Computed values

Ba2C2Cl [C2/c] / SevenNet-0 (machine-learned potential) / lowest optical phonon frequency at Γ (imaginary shown as negative): 49.23 1/cm
tetragonal Eu1 Ge3 Rh1 [I4mm, #107] / PBEsol (remark: doubtful: the average over energy may be far from the value at the Fermi level itself, and can even change the other way) / mean density of states in a window of roughly ±0.2 eV centred on E_F: 1.085 states/eV per atom / spin polarization ratio near the Fermi energy: 71.15 %
β-InSe, +1% biaxial strain in the (0001) plane / SevenNet-l3i5+D3(BJ) (machine-learned potential) (remark: without LO-TO splitting) / highest phonon wavenumber at q = 0 (without LO–TO splitting): 213 1/cm [lab value: unstrained InSe (P63/mmc): highest zone-centre phonon 227 cm⁻¹ (micro-Raman at room temperature)]
tetragonal Al5 Nb1 Pt1 Ru5 [I-4m2, #119] / r2SCAN / B_0: 228 GPa
rhombohedral O1 Pu1 [R-3m, #166] / rVV10+U (remark: doubtful) / mean density of states in a window of roughly ±0.4 eV centred on E_F: 0.436 states/eV per atom
CuMoO4-III [P-1, #2], -1% biaxial strain in the (001) plane / MACE-MPA-0 (machine-learned potential) / cell volume per atom: 11.6 Å³ per atom [lab value: unstrained CuMoO4 (P-1): volume 11.13 Å³/atom (diffraction)]
cubic O8 Ti1 Zn6 [Fm-3m, #225] / LDA (remark: doubtful: it includes the strain energy of another functional's geometry) / ΔE_f: -1.88 eV per atom
tetragonal Co1 Pt3 V4 [P4/mmm, #123] / r2SCAN / mean density of states in a window of roughly ±0.2 eV centred on E_F: 1.332 states/eV per atom
rhombohedral Al5 In2 P7 [R3m, #160] / LDA (remark: doubtful: it includes the strain energy of another functional's geometry) / ΔE_f: -0.47 eV per atom
Nb4Ag [Fmmm] / MACE-MPA-0 (machine-learned potential) / ΔE_f: 0.03 eV per atom
Pb2CdSnS4 [P4mm], +1.5% biaxial strain in the (001) plane / PBEsol / cell volume per atom: 24.5 Å³ per atom
NaCuPS4 [I-4] / PBEsol+DMFT / theoretical energy gap: 0.00 eV
tetragonal Al4 Ga1 N2 P3 [I-4m2, #119] / MACE-MPA-0 (machine-learned potential) / cell volume per atom: 15.9 Å³ per atom
orthorhombic Ag2 Ge1 S1 Te2 [Cmc2_1, #36], -0.8% uniaxial strain along [100] / r2SCAN / median photon energy of the optical transitions: 2.872 eV / strain-induced change in total energy: 0.198 meV/atom / uniaxial stress (+ tensile, − compressive): -0.266 GPa
Zr4N3 [Cmmm], +1.2% biaxial strain in the (001) plane / PBEsol / mean density of states in a window of roughly ±0.2 eV centred on E_F: 0.415 states/eV per atom / strain-induced change in total energy: 4.768 meV/atom / avg. in-plane stress (+ = tension): 4.834 GPa
orthorhombic Cs1 Cu1 Se3 U1 [Cmcm, #63], +1.5% biaxial strain in the (100) plane / HSE06 / magnetic moment: 0.33 μB/atom